Calculated properties

With r2SCAN, we obtain for ZrNiSi<sub>2</sub> [Pmc2<sub>1</sub>, no. 26] (+0.5% biaxial strain parallel to (100)) a density of electronic states g(E) within roughly 0.2 eV on either side of the Fermi level of 0.542 states/eV per atom, a strain energy of 0.639 meV atom⁻¹ and an average in-plane stress (tensile positive) of 1.436 GPa. With SevenNet-l3i5 (machine-learned potential), we obtain for InGaO<sub>3</sub> [R3c, no. 161] an average volume per atom of 11.5 Å3/atom. As measured, InGaO3 (P63/mmc) has a volume of 11.42 Å³/atom (diffraction). With PET-OMAD-S (machine-learned potential), we obtain for SnCdSe<sub>2</sub> [P4/mmm, no. 123] (under uniaxial strain of +1.2% in the [001] direction) an average volume per atom of 24.3 Å3/atom. Calculations on PbSiSb<sub>2</sub> [R3m, no. 160] with PBE+D3(BJ) yield a ΔH<sub>f</sub> of 0.29 eV per atom.